Simulation summary

Ga4Al4NP7 (Cm) was studied in HSE06, where its theoretical widest gap in the density of states around EF equals 1.050 eV and its theoretical electronic gap between occupied and empty levels equals 1.050 eV.
Within DD-RSH-CAM, a substitutional As impurity at the N site (site 6 of 6) in GaIn₃N₆Sc₂ (Cm) (substitution level 1/24) is found to have a theoretical widest gap in the density of states around EF of 1.646 eV and a theoretical electronic gap between occupied and empty levels of 1.646 eV.
In experiments on ZnO2 (Pa-3), the band gap is 4.6 eV (nanostructure, optical absorption). Within evGW@r²SCAN, a substitutional Mg impurity at the Zn site in pyrite-type zinc peroxide (12.5% Mg-doped) is found to have a theoretical widest gap in the density of states around EF of 6.329 eV and a theoretical electronic gap between occupied and empty levels of 6.329 eV.
A neutral Ta-on-Si antisite (site 2 of 2) in LaSi2TaO8 (I-4) (24-atom cell) was studied in HSE06, where its theoretical widest gap in the density of states around EF equals 3.815 eV, its theoretical electronic gap between occupied and empty levels equals 0.104 eV, its total spin moment per cell equals 1 Bohr magnetons and its maximum spin magnetic moment on a single atom equals 0.241 Bohr magnetons.
Fe2Te3Se (Pm) was studied in r2SCAN, where its theoretical widest gap in the density of states around EF equals 0.357 eV and its theoretical electronic gap between occupied and empty levels equals 0.357 eV.
A neutral Ga-on-Al antisite in GaAlS2Se (Cm) (30-atom cell) was studied in PBE0, where its theoretical widest gap in the density of states around EF equals 3.516 eV and its theoretical electronic gap between occupied and empty levels equals 3.516 eV.
A substitutional Ag impurity at the Cu site in CuSTeY (R-3m) (12.5% Ag-doped) was studied in MS-B86bl, where its theoretical widest gap in the density of states around EF equals 1.329 eV and its theoretical electronic gap between occupied and empty levels equals 1.329 eV.
Experiment gives GaTaO4 (P2/c) a band gap of 4.61 eV (powder, diffuse reflectance). GaTaO4 (Cmmm) was studied in DD-r²SCANH, where its theoretical widest gap in the density of states around EF equals 4.478 eV and its theoretical electronic gap between occupied and empty levels equals 4.478 eV.
Within HSE06, a substitutional P impurity at the Se site (site 3 of 3) in Mg₄S₅Se₃Zn₄ (P3m1) (substitution level 1/9) (remark: doubtful: a hybrid seldom loses a moment, so this one has probably kept a false state from its start) is found to have a theoretical widest gap in the density of states around EF of 2.424 eV, a theoretical electronic gap between occupied and empty levels of 0.000 eV, a total spin moment per cell of 0.000 Bohr magnetons and a maximum spin magnetic moment on a single atom of 0.000 Bohr magnetons.
Within r²SCAN+rVV10, CoC₆N₆H₈O₂ (C2/m) is found to have a theoretical widest gap in the density of states around EF of 1.495 eV and a theoretical electronic gap between occupied and empty levels of 1.495 eV.
Experimentally, undoped CuGaO2 (R-3m) has a band gap of 2.55 eV (powder, optical absorption). A substitutional Be impurity at the Cu site in delafossite copper gallium oxide (R-3m) (14.3% Be-doped) was studied in HSE06, where its theoretical widest gap in the density of states around EF equals 1.881 eV and its theoretical electronic gap between occupied and empty levels equals 0.000 eV.
Within DD-r²SCANH, Y2OS2 (P21/c) is found to have a theoretical widest gap in the density of states around EF of 4.115 eV and a theoretical electronic gap between occupied and empty levels of 4.115 eV.